crystal  space group  method  result  expt.
zinc oxide  #194  PBE+D3(BJ)  mass density 4.733 g cm⁻³; mean nearest-neighbor separation 1.892 Å; unit-cell parameter a 3.276 Å; c-axis lattice parameter 6.143 Å; minimum distance from Zn to any other atom 1.892 Å  ZnO (hexagonal, P63mc): density = 5.66 g/cm³
ordered ReS1.5Se0.5  #156  PBE+D3(BJ)  mass density 8.765 g cm⁻³; mean nearest-neighbor separation 2.414 Å; unit-cell parameter a 3.133 Å; c-axis lattice parameter 12.20 Å; average of the 6 shortest interatomic distances from the Re site 2.434 Å  -
HfPd  Cmcm  DFT (r2SCAN)  mass density 12.88 g cm⁻³; mean nearest-neighbor separation 2.762 Å; unit-cell parameter a 3.289 Å; lattice parameter b 10.29 Å; c-axis lattice parameter 4.344 Å; average of the 11 shortest interatomic distances from the Pd site 2.903 Å  a = 3.33, b = 10.34, c = 4.29 Å (polycrystal, Rietveld refinement, on the paper's own axes)
ScB5P6  #38  PBE+D3(BJ)  mass density 2.550 g cm⁻³; mean nearest-neighbor separation 1.900 Å; unit-cell parameter a 6.224 Å; lattice parameter b 3.245 Å; c-axis lattice parameter 18.36 Å; average of the 3 shortest interatomic distances from the Sc site 2.329 Å  -